DFT results

compound  space group  case  functional  remark  computed bandgap energy [eV]  observed
MgZn3Te4  No. 186  -  HSE06@PBE  -  2.1  MgZn3Te4 (alloy, F-43m): band gap 2.4 eV (UV-vis-NIR transmittance)
PtNiSi  No. 216  -  PBE  -  0.0  PtNiSi (P-62m): band gap 0 eV (metallic, no gap)
GeZrO4  Cmmm  (010) surface, 13.4 Å film  HSE06@PBE  -  3.1  -
SnSi2Ge3  Imm2  (010) surface, 6.1 Å film, hydrogen-capped  HSE06@PBE  -  1.6  -
In2GaP3  No. 119  -  HSE06@PBE  -  1.6  -
LiFeAs  P4/nmm  (100) surface, 3.7 Å film  LDA  doubtful  0.0  -
niobium monohydride (NbH)  No. 139  -  PBEsol  -  0.0  -
Ru2PSb(010) surface  No. 31  19.4 Å thick  r²SCAN+SOC  -  0.0  -
tetradymite-type Sb2SeTe2  -  atomically thin sheet, thickness of 3 layers  PBE+D3(BJ)  -  0.2  bulk Sb2SeTe2 (R-3m): band gap 0.34 eV (296 K, optical transmission)
Al2PCl  No. 31  atomically thin sheet, 1-layer slab  HSE06@PBE  -  1.2  -
CaZn2Sb2(11-20) surface  No. 164  4.5 Å thick  PBE  -  1.3  bulk CaZn2Sb2 (P-3m1): band gap 0.26 eV (polycrystal, thermal gap from the Seebeck maximum)
MoSSe  P-3m1  -  HSE06  -  1.1  MoSSe (P3m1): band gap 1.96 eV (film, 1 layer, 13 K, scanning tunnelling spectroscopy)
rock-salt calcium oxide  -  -  HSE06@PBE  -  5.6  band gap 7.0 eV (NaCl type, approximate value)
Y4O4TeSe  No. 65  -  PBEsol  -  1.6  -
M-carbon (C)  C2/m  -  r2SCAN  -  3.7  C (diamond): band gap 5.47 eV (near room temperature)
NiAl6(11-20) surface  No. 166  5.6 Å thick  r2SCAN  -  0.0  -
Pb3Se2Te(001) surface  No. 71  6.6 Å thick  PBEsol  -  0.0  -
PdPtSe4  P21/c  -  PBEsol  -  0.0  -
germanium diselenide (GeSe2)  No. 122  (110) slab, 8.5 Å thick  HSE06  -  2.4  bulk GeSe2 (amorphous): optical gap 2.2 eV (optical absorption)
boron nitride (BN)  No. 187  atomically thin sheet, thickness of 3 layers  r2SCAN  -  5.0  BN (P-6m2): optical gap 5.83 eV (film, 1 layer, UV-vis absorption)
GaAlSb2  No. 115  -  HSE06@PBE  -  0.9  -
SnGeSe2  No. 26  atomically thin sheet, 1-layer slab  HSE06@PBE  -  1.4  -
InGaSb2  P3m1  (11-20) surface, 4.5 Å film  SCAN  -  1.4  bulk Ga0.5In0.5Sb (alloy, F-43m): band gap 0.34 eV
LiI  Fm-3m  (110) surface, 6.3 Å film  PBEsol  -  3.2  bulk LiI (NaCl structure, Fm-3m): band gap 6.1 eV